Computed values

With DFT (r2SCAN), we obtain for MgZnTe2 [P-4m2] (2 + 2 superlattice) a cell volume per atom of 31 Å^3/atom.

Calculations on MgRuO<sub>4</sub> [Pnc2] with DFT (LDA) yield a cell volume per atom of 10 Å^3/atom.

Calculations on TaRhPtMn [I-4m2] with DFT (r2SCAN) yield a cell volume per atom of 15 Å^3/atom.

Calculations on Cu<sub>2</sub>TlBSe<sub>4</sub> [I-4] with hybrid DFT (HSE06) yield a cell volume per atom of 21 Å^3/atom.

With hybrid DFT (HSE06), we obtain for tetragonal diplatinum silicide (ε_[001] = +1%, uniaxial) a cell volume per atom of 15 Å^3/atom. Measurements on unstrained Pt2Si (I4/mmm) find a volume of 15.49 Å³/atom (diffraction).

Calculations on Zn4S3Se [R3m] with PET-OMAD-S (machine-learned potential) yield a cell volume per atom of 20 Å^3/atom.

Calculations on Ta<sub>4</sub>W<sub>2</sub>Ti<sub>3</sub> [P-3m1] with EAM (force field) yield a cell volume per atom of 17 Å^3/atom.

With vdW-DF-cx, we obtain for MgInAlO<sub>4</sub> [R3m] a cell volume per atom of 11 Å^3/atom.